Computed values

Neutral selenium on the sulfur site (Se_S) in ordered GaSe0.5S0.5 in P-6m2 (72-atom simulation cell, with respect to the elemental phases) was studied in PET-OMat-S+D3(BJ) (machine-learned potential), where its formation energy equals 0.29 eV.

A 2D form of PtSeS was studied in PBEsol, where its highest Gamma-point phonon wavenumber of the calculated cell equals 334.1 cm⁻¹.

A 2D form of claudetite I (As2O3) (1 ML) was studied in PBE+D3(BJ), where its mean nearest-neighbour distance equals 1.811 Å, its vertical distance between the top and bottom atoms equals 3.974 Å, its lattice parameter along the a axis equals 4.566 Å and its b equals 6.854 Å.

the ordered RuP0.5Sb0.5 (100) surface in Pmn21 (6.3 Å thick) was studied in r2SCAN, where its density of states N(E) averaged over approximately EF ± 0.2 eV equals 0.490 states/eV per atom.

CsScMo2O8 in P-3m1 was studied in LDA (remark: doubtful: it includes the strain energy of another functional's geometry), where its ΔHf equals -2.69 eV/atom.

Sb substituting for Te in ZnTe in F-43m (1 in 16) was studied in PET-MAD-S 1.6 (machine-learned potential), where its substitutional energy equals 1.40 eV.

Within PW91, germanium on the indium site (Ge_In) in InAlO3 in R3c (substitution level 1/8) (remark: doubtful: it includes the strain energy of another functional's geometry) is found to have a substitutional energy of 1.68 eV.

Within LDA, a 2D form of 4H-GaSe (1 ML) is found to have a valence band maximum below the vacuum level of 5.84 eV. In experiments on GaSe (P-6m2), the ionisation energy is 5.4 eV (ultraviolet photoemission in ultrahigh vacuum).

Within PBE, nitrogen on the oxygen site (N_O) (site 1 of 2) in ordered Hf0.5Zr0.5SiO4 in I-4m2 (4.17% N-doped) (remark: doubtful) is found to have a maximum local spin moment of 0.521 Bohr magnetons.

the ordered Mg0.8Zn0.2O (100) surface in C2/m (12.9 Å thick) was studied in PBEsol, where its calculated band gap equals 0.25 eV.

Within PBEsol, ZnHfO3 in R3c is found to have an electron effective mass of 0.39 m_e.

Within AM05, L10 MnGa in P4/mmm is found to have a density of states N(E) averaged over approximately EF ± 0.2 eV of 0.507 states/eV per atom, a mean carrier speed at the Fermi energy of 4.868 10⁵ m/s, a spin polarisation near the Fermi level of -32.09 % and a maximum local spin moment of 2.542 Bohr magnetons.